Computed values

Calculations on orthorhombic SrCl₂O₄ in No. 38 with r²SCAN (remark: without LO-TO splitting) yield a highest Γ-point phonon frequency of 862 cm⁻¹.
With r2SCAN+rVV10, we obtain for rhombohedral lead tin telluride Pb₃SnTe₄ in No. 166 (remark: without LO-TO splitting) a highest Γ-point phonon frequency of 129 cm⁻¹. In the lab, Sn0.25Pb0.75Te (alloy, Fm-3m) shows a highest zone-centre phonon of 35.7 cm⁻¹ (film, 300 K, infrared reflectivity).
With r²SCAN, we obtain for monoclinic ZrLi₂Cs₂Po₄ in No. 12 (remark: without LO-TO splitting) a highest Γ-point phonon frequency of 328 cm⁻¹.
Calculations on rhombohedral Sc₂C₃N₆ in No. 155 with r²SCAN (remark: without LO-TO splitting) yield a highest Γ-point phonon frequency of 2082 cm⁻¹.